First-principles data

At the r2SCAN level, ordered CsBaP0.5As0.5 (#99) shows a cell volume per atom of 44.4 Å³/atom.

According to PBEsol, Mg2VO3 (#71) (uniaxial [010] strain of -2%) has a cell volume per atom of 9.2 Å³/atom.

According to PET-OMat-S (machine-learned potential), Mn3Co3Ni2 (Immm) has a cell volume per atom of 11.5 Å³/atom.

At the rev-vdW-DF2 level, L12 LaPd3 shows a cell volume per atom of 18.9 Å³/atom. As measured, it has a volume of 18.98 Å³/atom (diffraction).

According to TM, potassium cyanide (#160) has a cell volume per atom of 18.4 Å³/atom.

According to HSE06, Mo4Rh8Co3Ni (#8) ((010) biaxial strain, ε = -1%) (remark: doubtful) has a cell volume per atom of 13.3 Å³/atom.

According to PBEsol, Rb2HgF6 (#225) (uniaxial [001] strain of +0.8%) has a cell volume per atom of 18.0 Å³/atom.

According to mBEEF, SrNi2P2 (#139) has a cell volume per atom of 16.9 Å³/atom.

According to PBEsol, Y2ScNi9 (#166) (at 3 GPa) has a cell volume per atom of 13.2 Å³/atom.

At the PBEsol level, Cr6AgSe8 (#148) shows a cell volume per atom of 17.3 Å³/atom.

According to LDA+U, Ag2UO4 (#65) has a cell volume per atom of 15.3 Å³/atom.

According to EAM (force field), TaPd2Au (#139) (remark: doubtful: it relaxed to a cell whose proportions differ from the given one's by over 8%) has a cell volume per atom of 16.3 Å³/atom.

According to HISS, Ba2Pd4Sn3Bi (#115) has a cell volume per atom of 25.0 Å³/atom.

At the r²SCAN+D3(BJ) level, C16H8N2 (P-1) (at 1 GPa) (remark: doubtful: the cell isn't fully relaxed) shows a cell volume per atom of 9.5 Å³/atom. When C16H8N2 (P-1) at ambient pressure is measured, the volume is 10.38 Å³/atom (103 K, diffraction).

At the PBEsol level, La6InGa2 (#189) shows a cell volume per atom of 29.8 Å³/atom.

According to PBEsol, SrLaPt2P2 (#164) has a cell volume per atom of 21.1 Å³/atom.

At the HSE06 level, Zr6NO (#148) shows a cell volume per atom of 18.0 Å³/atom.

At the r²SCAN-L level, SrScAg2Ga2 (#164) shows a cell volume per atom of 22.2 Å³/atom.

At the PET-OMat-S+D3(BJ) (machine-learned potential) level, FeWCl7 (#1) shows a cell volume per atom of 24.8 Å³/atom.

At the PBEsol level, In3B2SbAs4 (#44) (uniaxial [100] strain of -1.2%) shows a cell volume per atom of 22.6 Å³/atom.

According to PBEsol, HfPd7 (#225) (at 1.5 GPa) has a cell volume per atom of 14.9 Å³/atom.

At the PBEsol level, FeNiF6 (R-3) shows a cell volume per atom of 11.8 Å³/atom.

At the PBEsol level, In2PbFeCl6 (#148) (uniaxial [11-20] strain of -0.8%) shows a cell volume per atom of 27.0 Å³/atom.

According to PBEsol, Pd5S (#12) has a cell volume per atom of 14.4 Å³/atom.